We ran r2SCAN meta-GGA on tungsten digermanide (WGe₂) (No. 62) and found that its formation energy per atom is 0.06 eV atom⁻¹.
We ran TASK on a two-dimensional structure of sodium tin bromide (NaSnBr₃) (No. 36) (2 layers) and found that its E_vac − E_CBM is 3.06 eV.
We ran vdW-DF2 on Ru3Pt2NiAl2 (P4/mmm) and found that its D(E) averaged from about 0.4 eV below to about 0.4 eV above E_F is 0.934 states/eV per atom.
When the point defect Ru_In (site 1 of 7) in In₇P₅Sb₂ (No. 1) (1 in 14) is calculated with r2SCAN meta-GGA, the unit cell dimension a is 4.295 Å, the cell parameter along the b axis is 7.374 Å, the unit-cell edge length c is 12.75 Å, the mean distance between the dopant and its 4 nearest neighbours is 2.401 Å and the volumetric strain based on volume per atom is -2.561 %.
When Ca2PdIn (P4/mmm) is calculated with r2SCAN+SOC, the volume is 24.7 Å^3/atom.
We ran HSE06 hybrid DFT on MoN₂Ta (No. 3) and found that its D(E) averaged from about 0.4 eV below to about 0.4 eV above E_F is 0.308 states/eV per atom.
When Fe₂PtTa (No. 119) is calculated with DFT (PBEsol), the elastic tensor component C12 is 236.8 GPa, the elastic tensor component C13 is 186.7 GPa, the elastic tensor component C33 is 339.4 GPa, the elastic tensor component C44 is 111.0 GPa, the largest atomic spin magnetic moment is 2.021 μB and the Voigt-Reuss-Hill Poisson ratio ν_VRH is 0.350.
When the point defect Cu_Si in thortveitite (scandium disilicate) (25% Cu) is calculated with PBEsol+U, the total spin magnetic moment of the cell is 3 μB and the largest atomic spin magnetic moment is 0.992 μB.
When the neutral point defect V_Bi (site 3 of 3) in Bi₃Ge₄InTe₁₀ (No. 6) (36-atom cell) is calculated with r2SCAN+rVV10, the D(E) averaged from about 0.4 eV below to about 0.4 eV above E_F is 0.315 states/eV per atom.
We ran DFT (PBEsol) on a neutral Co-on-Hf antisite (20-fold site) in Hf3Co7Ni2 (C2/m) (36-atom cell, from the pure elements) and found that its E_f is 3.75 eV.
We ran DFT (PBEsol) on Co₃PtSc₂ (No. 166) and found that its formation energy per atom is -0.58 eV atom⁻¹.
When the point defect Sn_V in calcium orthovanadate (Ca₃V₂O₈) (No. 12) (1 in 8) is calculated with mTASK, the calculated widest band gap in the vicinity of the Fermi level is 2.525 eV and the calculated electronic gap between occupied and empty levels is 2.098 eV. When undoped Ca3V2O8 (R3c) is measured, the band gap is 3.55 eV (powder, UV-vis diffuse reflectance).
When O₄SbTl (No. 65) is calculated with MS2 (remark: doubtful: it includes the strain energy of another functional's geometry), the formation energy per atom is -1.23 eV atom⁻¹.
We ran HSE06 hybrid DFT on NbO₈Ti₂V (No. 71) (remark: doubtful) and found that its calculated widest band gap in the vicinity of the Fermi level is 2.097 eV.
When Zn substituting for Ga (site 3 of 4) in In3Ga4P5As2 (R3m) (1 in 12) is calculated with r2SCAN meta-GGA, the unit cell dimension a is 4.017 Å, the unit-cell edge length c is 69.76 Å, the mean distance between the dopant and its 4 nearest neighbours is 2.433 Å and the volumetric strain based on volume per atom is -0.336 %.
When the point defect Nb_Mo in CMo₂Si (No. 187) (1 in 18) is calculated with r2SCAN meta-GGA, the substitutional energy is -0.31 eV.
When Ge₂Ir₂LaMg(101̄0) (No. 164) (15.0 Å film) is calculated with r2SCAN meta-GGA, the surface energy is 1.47 J m⁻².
We ran r2SCAN0 on the point defect Te_S (site 1 of 4) in Al₃Ga₅S₄Se₄ (No. 156) (1 in 12) and found that its calculated widest band gap in the vicinity of the Fermi level is 2.435 eV and its calculated electronic gap between occupied and empty levels is 2.435 eV.
We ran MS1 on NiY₂Zn (No. 225) and found that its D(E) averaged from about 0.2 eV below to about 0.2 eV above E_F is 0.575 states/eV per atom and its mean carrier speed at the Fermi energy is 4.326 10⁵ m/s.
When the (110) surface of silver aluminate (AgAlO₂) (No. 122) (7.0 Å film) is calculated with DFT-LDA, the ionisation energy is 6.13 eV.
We ran HSE06 hybrid DFT on a (100)-oriented film of LaOSn (about 10 Å thick (on the ordered crystal's own axes), with Gd for the outermost La) and found that its total magnetic moment per atom is 0.93 Bohr magnetons per atom.
When the point defect Ni_Pd (4-fold site) in IrPd₃Sc₂Si₄ (No. 21) (1 in 9) is calculated with HSE06 hybrid DFT, the substitutional energy is 0.14 eV.
We ran DFT-LDA on B₅Ga₂N₆P (No. 160) (remark: doubtful: it includes the strain energy of another functional's geometry) and found that its formation energy per atom is -0.74 eV atom⁻¹.
When the (110) surface of Ta5Mo (P4/mmm) (9.2 Å film) is calculated with EAM (force field), the surface energy is 2.02 J m⁻².
We ran DFT (PBEsol) on a (001)-oriented film of Cu₃Ni (about 13 Å thick ({10-10} on the underlying hexagonal axes)) and found that its work function is 4.91 eV.
We ran HSE06 hybrid DFT on the neutral point defect Te_Se in a sheet of As₂SeTe₂ (60-atom cell) and found that its calculated widest band gap in the vicinity of the Fermi level is 1.171 eV and its calculated electronic gap between occupied and empty levels is 1.171 eV.
We ran r2SCAN+SOC on the neutral point defect V_Mo in CuIrMo₆ (No. 200) (32-atom cell, from the pure elements) (remark: doubtful: it includes the strain energy of another functional's geometry) and found that its E_f is 2.43 eV.
We ran revPBE0 on Sb substituting for As (next to 2 Ga and 2 In) in InGa3PAs3 (P1) (1 in 12) and found that its calculated widest band gap in the vicinity of the Fermi level is 1.555 eV and its calculated electronic gap between occupied and empty levels is 1.555 eV.
When the (001) surface of BaNCOI (Pnma) (11.8 Å film) is calculated with HSE12s, the calculated minimum direct band gap is 5.003 eV.
When CoGe2 (I4/mcm) is calculated with HSEsol, the D(E) averaged from about 0.2 eV below to about 0.2 eV above E_F is 0.288 states/eV per atom.
We ran r2SCAN meta-GGA on AlAsGa₂InP₃ (No. 6) and found that its hole effective mass (harmonic mean over directions) is 0.268 mₑ, its shear modulus (VRH average) is 46.29 GPa, its modulus of elasticity (Hill average) is 116.3 GPa, its InGa₃P₃As–InAl₃P₃As mixing energy (Pm endmembers as reference) is -0.987 meV per atom, its Voigt-Reuss-Hill Poisson ratio ν_VRH is 0.256 and its theoretical Vickers hardness (H_v, empirical model) is 6.989 GPa.
When the (110) surface of Ti2GeSi3 (Pmm2) (9.0 Å film) is calculated with DFT (PBEsol) (remark: doubtful), the D(E) averaged from about 0.2 eV below to about 0.2 eV above E_F is 0.642 states/eV per atom.